First-principles data

Calculations on ordered In0.5Al0.5P0.5Sb0.5(11-20) surface (R3m) (slab thickness = 6.4 Å) with PBEsol+D3(BJ) (remark: doubtful: it includes the strain energy of another functional's geometry) yield a surface energy of 0.93 J m-2. With PBE+D3(BJ), we obtain for a neutral S vacancy (next to 3 V) in MoVS4 (P-6m2) (24-atom cell, from the pure elements) a formation energy of 2.05 eV. With DFT-PBE, we obtain for a neutral vacant Hf site in HfTiCN (R3m) (64-atom supercell, elemental reference states) (remark: doubtful) a formation energy of 5.06 eV. Calculations on a 2D form of Ge4H with optB88-vdW yield a workfunction of 4.51 eV. With DFT-PBEsol, we obtain for Si6CN7 (Pm) (closely spaced impurity pair) an a-axis lattice constant of 7.688 Å, a unit cell dimension b of 5.849 Å, a c of 7.695 Å and a minimum distance between the two carbon atoms of 2.864 Å. With DFT (r2SCAN), we obtain for a neutral vacant vanadium site in VTiGe2Si2 (F222) (36-atom simulation cell) a density of states N(E) averaged over approximately EF ± 0.4 eV of 0.381 states/eV per atom. Calculations on a neutral vacant P site (site 4 of 6) in AlGa2P3 (P3m1) (36-atom simulation cell) with PBE+D4 (remark: doubtful) yield a net μ_spin per cell of 0.250 μ_B and a maximum atom-resolved spin moment of 0.063 μ_B. With WC, we obtain for α-Co (P63/mmc) (remark: doubtful) an average Fermi velocity of 3.467 10⁵ m/s. With DFT-PBEsol, we obtain for an As substitutional on Ge in ordered Sn0.5Ge0.5 (I-4m2) (6.25% As doping, +1.5% biaxial strain in the (001) plane) an a-axis lattice constant of 4.385 Å, a c of 6.060 Å, a mean dopant-site bond length (CN = 4) of 2.715 Å and a ΔV_atom/V_atom of 0.484 %. Calculations on 6H-ZnS(10-10) surface (slab thickness = 7.5 Å) with DFT-PBEsol yield an ionization potential (IP) of 5.06 eV. In experiments on ZnS (phase not stated), the ionisation energy is 7.5 eV. Calculations on ordered AlAs0.5P0.5 (P4/mmm) with PBE+D3(BJ) yield a cell volume per atom of 16.9 A^3/atom. Calculations on ZrPtSi2 (Pmc21) with PET-OMat-S (machine-learned potential) (remark: doubtful: it relaxed to a cell whose proportions differ from the given one's by over 8%; without LO-TO splitting) yield a highest-frequency Γ mode without LO–TO splitting of 348 cm-1. With HSE06@PBE, we obtain for 2H-WSSe (P63mc) a theoretical VBM–CBM gap of 1.23 eV. Experiment gives WSSe (P3m1) an optical gap of 1.9 eV (film, 1 layer, 0 K, photoluminescence). With DFT-PBE, we obtain for FeTeSe(100) surface (Pmn21) (slab thickness = 5.6 Å) (remark: doubtful: it includes the strain energy of another functional's geometry) a surface energy of 1.07 J m-2. With optB88-vdW, we obtain for a sheet of rhombohedral GeSe (R3m) (3 layers) (remark: doubtful) a workfunction of 5.24 eV. When GeSe (Pnma) is measured, the work function is 5.27 eV (photoemission). With DFT (r2SCAN), we obtain for ordered Mg2Si0.5Ge0.5(101) surface (P4/mmm) (slab thickness = 7.2 Å) a surface energy of 0.66 J m-2. With DFT (r2SCAN), we obtain for ordered Ga0.5Al0.5P(11-20) surface (P3m1) (slab thickness = 3.8 Å) a surface energy of 0.73 J m-2. With DFT (LDA), we obtain for the (100) surface of Mo2CSi (Pmn21) (7.5 Å film) (remark: doubtful: it includes the strain energy of another functional's geometry) a surface energy of 3.10 J m-2. Calculations on ordered K0.6Na0.4Cl(100) surface (Immm) (slab thickness = 8.3 Å) with DFT-PBEsol yield an electron affinity χ of 1.60 eV. With DFT-PBEsol, we obtain for wurtzite CdO(10-10) surface (slab thickness = 15.7 Å) a theoretical minimum direct band gap of 0.166 eV. In experiments on bulk CdO (cubic, Fm-3m), the smallest direct gap is 2.27 eV. Calculations on a Cl substitutional on Se (site 2 of 3) in Sb4SSe3I4 (Pm) (1/6 substitution) with PBE+D3(BJ) yield an a-axis lattice constant of 8.566 Å, a unit cell dimension b of 4.112 Å, a c of 10.32 Å, a mean dopant-site bond length (CN = 3) of 2.869 Å and a ΔV_atom/V_atom of 0.140 %. Calculations on a N substitutional on S in MoTaSSe3 (P3m1) (1/4 substitution) with rev-vdW-DF2 yield an a-axis lattice constant of 3.331 Å, a c of 12.75 Å, a mean dopant-site bond length (CN = 3) of 2.016 Å and a ΔV_atom/V_atom of -0.930 %. With PBE+D3(BJ), we obtain for a 2D form of TiHf2S6 (C2/m) (1-layer) an ionization potential (IP) of 6.12 eV. With PET-OMat-S (machine-learned potential), we obtain for Cr2Ti3N5 (C2/m) a bulk modulus B of 238 GPa. Calculations on rorisite (CaFCl) (P4/nmm) with DFT-PBE yield a cell volume per atom of 17.7 A^3/atom. Experiment gives it a volume of 17.23 Å³/atom (diffraction). With DFT (LDA), we obtain for Al3Ru2(001) surface (I4/mmm) (slab thickness = 7.1 Å) (remark: doubtful) a density of states N(E) averaged over approximately EF ± 0.2 eV of 0.218 states/eV per atom. With PBE+D3(BJ), we obtain for Sb2SeTe2 (R-3m) a cell volume per atom of 29.6 A^3/atom. With DFT-PBEsol, we obtain for a Cr substitutional on Re in ZnReTaMg (F-43m) (1/8 substitution) a density of states N(E) averaged over approximately EF ± 0.4 eV of 0.624 states/eV per atom. With PET-MAD-S 1.6 (machine-learned potential), we obtain for Pb2MoZrHf2 (Immm) (remark: doubtful: it relaxed to a cell whose proportions differ from the given one's by over 8%) a Voigt–Reuss–Hill shear modulus of 39.30 GPa and a Young's modulus (Voigt–Reuss–Hill average) of 104.6 GPa. Calculations on ordered Al0.125In0.875Te0.25Se0.375S0.375 (P3m1) with DFT (LDA) yield a cell volume per atom of 27.7 A^3/atom. Calculations on the (11-20) surface of AuCuSn2 (P312) (3.7 Å film) with DFT-PBEsol yield a theoretical VBM–CBM gap of 0.00 eV. With r²SCAN+rVV10, we obtain for a neutral C interstitial in delta-TiH2 (Fm-3m) (48-atom cell) a density of states N(E) averaged over approximately EF ± 0.4 eV of 0.438 states/eV per atom.